Calculated properties

compound	symmetry	case	theory	remark	result	lab value
tetragonal WPt3	No. 139	(001) in-plane biaxial strain of -1.5%	PET-OMat-S (machine-learned potential)	-	energy relative to the unstrained cell 8.251 meV/atom; mean in-plane stress, positive in tension -5.803 GPa	-
Rh	Fm-3m	-	DFT (PBE)	-	density of states within about 0.2 eV of the Fermi level 1.359 states/eV per atom; mean Fermi velocity 5.928 10⁵ m/s; shear modulus (Hill average) 158.3 GPa; Young's modulus (Hill average) 395.6 GPa; elastic constant C11 423.8 GPa; elastic constant C12 182.5 GPa	shear modulus 149.19 GPa (298 K, average of experimental values), Young's modulus 380 GPa (fcc), C11 412.6 GPa (single crystal, 300 K), C12 193.5 GPa (single crystal, 300 K)
orthorhombic Mn3FePd3Ni	No. 44	uniaxial strain ε = -3% along [100]	DFT (PBE)	not the ground state	density of states within about 0.2 eV of the Fermi level 0.746 states/eV per atom; spin polarisation near the Fermi level -62.33 %; largest spin moment on one atom 3.683 μB	-
GeTiO2Te	I4mm	-	MACE-MPA-0 (machine-learned potential)	doubtful: it relaxed to a cell whose proportions differ from the given one's by over 8%	shear modulus (Hill average) 11.59 GPa; Young's modulus (Hill average) 32.36 GPa; elastic constant C11 102.3 GPa; elastic constant C12 101.9 GPa; elastic constant C13 21.94 GPa; elastic constant C33 50.26 GPa	-
rhombohedral K2TeCl3Br3	No. 160	-	PET-OMAD-S+D3(BJ) (machine-learned potential)	without LO-TO splitting	top optical phonon 270 cm-1	-
3C-silver	-	-	DFT (PBE)	-	elastic constant C44 41.56 GPa; Poisson's ratio (Hill average) 0.362; longitudinal speed of sound in a polycrystal 3.562 km/s; transverse speed of sound in a polycrystal 1.655 km/s; elastic Debye temperature 212.4 K	C44 46.12 GPa (300 K, adiabatic), Poisson's ratio 0.37 (fcc, 298 K), longitudinal speed of sound 3.65 km/s (isotropic), transverse speed of sound 1.61 km/s (polycrystal, 295 K), Debye temperature 225 K (fcc, bulk value)
γ-P3N5	Imm2	-2.4% biaxial strain in the (001) plane	DFT (PBEsol)	without LO-TO splitting	top optical phonon 1183 cm-1	-
tetragonal Li4ReO4	No. 87	-	DFT (PBE)	-	net moment 0.02 μB/atom	-
zinc-blende ZnS	-	-	DFT (PBE)	-	volume 20.3 Å³/atom	volume 19.09 Å³/atom (diffraction)
rhombohedral Ni4AgCuSn2	No. 166	-	DFT (PBEsol)	-	lattice constant a 4.231 Å; lattice constant c 20.85 Å; density 9.918 g/cm³; mean distance to the nearest neighbour 2.533 Å; shortest distance from Sn to its first shell of neighbours 2.537 Å; longest distance from Sn to its first shell of neighbours 3.000 Å	-
trigonal SnGe9Si6	No. 156	uniaxial strain ε = +0.5% along [0001]	DFT (PBE)	-	lattice constant a 4.020 Å; lattice constant c 26.58 Å; density 4.200 g/cm³; mean distance to the nearest neighbour 2.454 Å; shortest distance from Ge to its first shell of neighbours 2.411 Å; longest distance from Ge to its first shell of neighbours 2.572 Å	-
ZrMg	Pm-3m	-	WC	-	bulk modulus 77 GPa	-